First-principles data

Formula, Space group, Case, Functional, Result, measured
NaAlGe, P4/nmm, -, DFT-HSE06, volume 21 Å³ per atom, volume = 21.46 Å³/atom (diffraction)
wulfenite (PbMoO4), I41/a, on the r2SCAN structure, r2SCANh, calculated least direct gap 3.80 eV, -